r²SCAN, from the Fermi surface run on NiFe3 in Fm-3m, cubic finished: average plasma frequency ωp = 6.73 eV
r²SCAN+rVV10, from the Fermi surface run on ZnHgAg in I4mm, tetragonal finished: average plasma frequency ωp = 8.10 eV
r²SCAN, from the Fermi surface run on GaAu4Pt2 in P4/mmm, tetragonal finished: average plasma frequency ωp = 7.64 eV
r²SCAN, from the Fermi surface run on Cu2In3Sn in R3m finished: average plasma frequency ωp = 7.58 eV
r²SCAN, from the Fermi surface run on ordered AuIn0.5Ga1.5 in P-4m2, tetragonal finished: average plasma frequency ωp = 7.30 eV
r²SCAN, from the Fermi surface run on 1T-PtTe2 finished: average plasma frequency ωp = 4.31 eV [measured: plasma energy = 3.43 eV (in the basal plane, at 10 K, from infrared reflectivity, on a single crystal)]
r²SCAN, from the Fermi surface run on YSbTe4 in Pm, monoclinic finished: average plasma frequency ωp = 4.73 eV
r²SCAN, from the Fermi surface run on Bi3KRb2O9 in P4/mmm, tetragonal finished: average plasma frequency ωp = 2.47 eV
r²SCAN, from the Fermi surface run on BaNi2Ge in P63/mmc finished: average plasma frequency ωp = 4.89 eV
r²SCAN+rVV10, from the Fermi surface run on 1T-NbS2 finished: average plasma frequency ωp = 4.50 eV
r²SCAN, from the Fermi surface run on Ga3CsF9 in P6/mmm, hexagonal finished: average plasma frequency ωp = 2.34 eV
r²SCAN+rVV10, from the Fermi surface run on TaTi3 in Fm-3m, cubic finished: average plasma frequency ωp = 4.92 eV
r²SCAN, from the Fermi surface run on FeDyB4 in Cmmm, orthorhombic finished: average plasma frequency ωp = 2.86 eV
r²SCAN+rVV10, from the Fermi surface run on IrSr2K in R-3m, rhombohedral finished: average plasma frequency ωp = 2.98 eV
r²SCAN, from the Fermi surface run on AgCd3 in Fm-3m finished: average plasma frequency ωp = 8.43 eV
r²SCAN, from the Fermi surface run on ScGe3 in Cmcm, orthorhombic finished: average plasma frequency ωp = 5.31 eV